Computed values

NbIrCo₂ (space group P4/mmm) by N12 -> volume 12.7 Å³/atom
Zr2ZnN (space group Cmcm) by PET-OMat-S (machine-learned potential) -> lowest zone-centre optic mode frequency (negative when imaginary) 98.01 cm⁻¹
La₆Sb₃Se₂S (space group C2/m), +3% strain along the [010] axis, no transverse cell relaxation by CHGNet 0.3.0 (machine-learned potential) (remark: without LO-TO splitting) -> highest optical phonon frequency at Γ 172 cm⁻¹
GeSi3 (space group P-4m2), +0.8% uniaxial strain along [100] by GGA-PBEsol -> total energy per atom referenced to zero strain 0.617 meV atom⁻¹, uniaxial normal stress (compression negative) 1.196 GPa
RbScTe₂ (space group R3̄m), uniaxially strained by -0.5% along [11̄00] by GGA-PBEsol -> lowest zone-centre optic mode frequency (negative when imaginary) 67.45 cm⁻¹
B₅N₂P₂As (space group I4̄m2), -3% strain along the [001] axis, no transverse cell relaxation by r²SCAN -> total energy per atom referenced to zero strain 12.75 meV atom⁻¹, uniaxial normal stress (compression negative) -13.95 GPa
TiPdNiSn (space group F4̄3m) by r2SCAN+rVV10 -> formation energy per atom -0.51 eV per atom
In₂GaSb₃ (space group I4̄m2) by r²SCAN -> formation energy per atom -0.22 eV per atom
Sr2AsI (space group R-3m) by MACE-MPA-0 (machine-learned potential) -> volume 36.4 Å³/atom
chromium monogermanide (space group P2₁3), ε_biax = +1% in the (001) plane by HISS -> calculated band-gap energy 0.00 eV
Rb₃Cl₂Br (space group P3̄m1) by GGA-PBEsol -> stiffness matrix element C33 22.10 GPa, stiffness matrix element C44 12.51 GPa, Poisson's ratio (Voigt–Reuss–Hill average) 0.286, longitudinal wave velocity of the polycrystalline aggregate 2.929 km/s, vt (polycrystal) 1.604 km/s, Debye temperature from elastic wave velocities 160.4 K
In₄AsN₃ (space group Pm3̄m) by r²SCAN (remark: doubtful: the cell and its end members may not have kept one structure) -> E_mix (ref. InN and InAs, both Fm3̄m) 423.4 meV atom⁻¹
ZnInAlSe4 (space group I-4) by GGA-PBEsol -> stiffness matrix element C33 54.33 GPa, stiffness matrix element C44 31.27 GPa, ω_max(Γ) of the simulation cell 359.0 cm⁻¹, Poisson's ratio (Voigt–Reuss–Hill average) 0.262, longitudinal wave velocity of the polycrystalline aggregate 3.655 km/s, vt (polycrystal) 2.077 km/s
WMo2Se2Te4 (space group P-6m2), -1.5% biaxial strain in the (0001) plane by DFT-LDA -> volume 22.7 Å³/atom
Zr2GeAsTe2 (space group P-4m2) by DFT-LDA (remark: without LO-TO splitting) -> highest optical phonon frequency at Γ 244 cm⁻¹
Ba2InPO6 (space group Fm-3m), +2.25% biaxial strain in the (001) plane by PET-OMat-S (machine-learned potential) -> total energy per atom referenced to zero strain 8.986 meV atom⁻¹, mean biaxial stress (tension positive) 4.744 GPa
GaPS₂Se₂ (space group C2), keeping the InPS₂Se₂ lattice by HSE -> calculated Eg (direct) 3.133 eV
AsSeCl (space group P2₁/m) by DFT-LDA -> me* 0.26 m_e
Ti2AlSn (space group I-4m2) by PET-OMat-S (machine-learned potential) -> formation energy per atom -0.35 eV per atom
Sr₅MgS₆ (space group C2/m) by PET-OMat-S (machine-learned potential) -> volume 26.2 Å³/atom
CaCuO₂ (space group P4/mmm), uniaxially strained by +1% along [100] by SevenNet-0 (machine-learned potential) -> total energy per atom referenced to zero strain 0.680 meV atom⁻¹, uniaxial normal stress (compression negative) 1.801 GPa
ordered CoPSe₀.₂₅S₀.₇₅ (space group R3) by PBE0-1/3 -> calculated band-gap energy 3.25 eV
monoclinic wolframite-type CuWO4 (space group P2/c) by DFT-LDA (remark: not the ground state) -> density of states within about 0.4 eV of the Fermi energy 0.418 states/eV per atom, spin polarization P close to the Fermi level -25.18 %, maximum site-projected spin moment 0.463 μ_B [experiment: CuWO4 (P-1): ordered moment 0.67 μB (for Cu)]
Ba₂AgO₂Br (space group R3̄m) by r²SCAN -> lowest zone-centre optic mode frequency (negative when imaginary) 42.66 cm⁻¹, average κL at 300 K 3.667 W/m-K, lattice contribution to the thermal conductivity normal to the c axis at 300 K 3.770 W/m-K, c-axis lattice thermal conductivity at 300 K 3.462 W/m-K, Tr(κL)/3 at 300 K with zero isotopic mass variance 3.691 W/m-K
BaMgIn₃ (space group I4̄m2) by r2SCAN+D3(BJ)-ATM+SOC -> density of states within about 0.2 eV of the Fermi energy 0.304 states/eV per atom
Mg₆In₂N (space group Fm3̄m) by r²SCAN (remark: without LO-TO splitting) -> highest optical phonon frequency at Γ 448 cm⁻¹
LaLu₃O₆ (space group Pmn2₁), ε_biax = +2% in the (100) plane by GGA-PBEsol -> static dielectric constant ε0 28.5
phosphorus trichloride (space group P1̄) by rVV10 -> lowest zone-centre optic mode frequency (negative when imaginary) 27.77 cm⁻¹
Ca4GeAs (space group P4/mmm) by DFT-LDA -> volume 27.1 Å³/atom
NiPTe (space group P3m1) by RPA@r2SCAN (remark: doubtful: it includes the strain energy of another functional's geometry) -> formation energy per atom -0.05 eV per atom
niobium monocarbide (space group P6̄m2) by r²SCAN -> formation energy per atom -0.26 eV per atom [experiment: NbC (Fm-3m): formation enthalpy -134.9 kJ/mol, or -0.6991 eV/atom (298 K)]
Ca₃AgMg₂ (space group P4/mmm) by LAK -> volume 29.8 Å³/atom